DFT results

Formula	Space group	System	Functional	Remark	Result	experiment
BAl₆As₆Sb	R3m	on the lattice of BAl6P6Sb	PBEsol	-	electronic DOS in a window of about ±0.4 eV centered on the Fermi energy 0.084 states/eV per atom	-
NaGaSbH	P6₃mc	-	PBEsol	-	electron band mass 0.30 m_0	-
IrNi₃Cu₂	P3̄m1	-	PET-OMat-S (machine-learned potential)	-	ΔH_f 0.05 eV atom⁻¹	-
TiWPd₂Si₂	P2₁/m	-	r2SCAN	-	crystal density 9.511 g cm⁻³; average nearest-neighbor distance 2.457 Å; cell length a 6.380 Å; b lattice parameter 3.700 Å; c 7.408 Å; interaxial angle β in the conventional cell 90.94 deg	-
CrTe₂	C2/m	spins 120° spiral	HSE06	-	maximum atom-resolved spin moment 3.129 μB	-
NbCu₃	Fm3̄m	-	r2SCAN	-	volume 13.1 Å³ per atom	-
PtAlNi	P3m1	-	SevenNet-0 (machine-learned potential)	-	arithmetic mean of the Voigt and Reuss shear moduli 32.60 GPa; modulus of elasticity (Hill average) 92.27 GPa; C11 230.7 GPa; C12 178.6 GPa; C13 139.4 GPa; C33 256.1 GPa	-
C₇BrF₄N	Pna2₁	at 3 GPa	PET-OMAD-S+D3(BJ) (machine-learned potential)	-	volume 11.8 Å³ per atom	C7BrF4N (Pna21) at ambient pressure: volume 14.34 Å³/atom (180 K, diffraction)
C₂As₂F₁₂N₂Te₄	P2₁/c	at 2 GPa	HISS	doubtful	hole eff. mass (directional harmonic avg.) 2.956 m_0	-
L10 TiIr	-	-	WC	-	volume 14.7 Å³ per atom	volume 15.21 Å³/atom (diffraction)
LaGa6Al	P4/mmm	+2% uniaxial strain along [110]	PBEsol	-	applied uniaxial stress (σ > 0 for tension) -0.020 GPa	-
Ba₄Sn₂As₅	P2/m	-	r2SCAN	-	crystal density 5.499 g cm⁻³; average nearest-neighbor distance 2.908 Å; cell length a 8.490 Å; b lattice parameter 4.697 Å; c 8.799 Å; interaxial angle β in the conventional cell 91.94 deg	-
ordered Ag₂Cd₀.₅Hg₀.₅Br₄	Amm2	-	LDA	-	computed E_gap 0.87 eV	-
TaRu₂RhAl₂	P4mm	-	LDA	-	electronic DOS in a window of about ±0.2 eV centered on the Fermi energy 0.477 states/eV per atom	-
MgAu₂Ga	Fm3̄m	+2.4% biaxial strain in the (001) plane, other dimensions held	mBEEF	doubtful	elastic strain energy 13.79 meV atom⁻¹	-
Sc4Co2Sn5	C2/m	-	HSE06	doubtful: it includes the strain energy of another functional's geometry	ΔH_f -0.43 eV atom⁻¹	-